1. Pd₂CaO₄ (#88): r²SCAN average surface energy of the equilibrium crystal shape 1.248 J m-2, fractional area of the dominant set of symmetry-equivalent faces on the Wulff polyhedron 32 %, flatness of the crystal's equilibrium form 1, elongation of the equilibrium crystal habit 1.27, sphericity of the Wulff shape 0.95, formation energy E_f of 5 nm NPs -1.194 eV/atom
2. SrCaMgWO6 (Pc), (10-1) surface: r²SCAN surface formation energy 1.34 J m-2
3. Ta₂S (#129): r2SCAN+rVV10 volume 16.9 Å^3/atom; vs lab value: Ta2S (Pbcm): volume = 17.35 Å³/atom (diffraction)
4. GdCrO3 (Pnma), (121) surface: HSE06, as a correction to r2SCAN+U+rVV10 ionisation potential at the HSE06 level 6.59 eV, HSE06 electron affinity 2.18 eV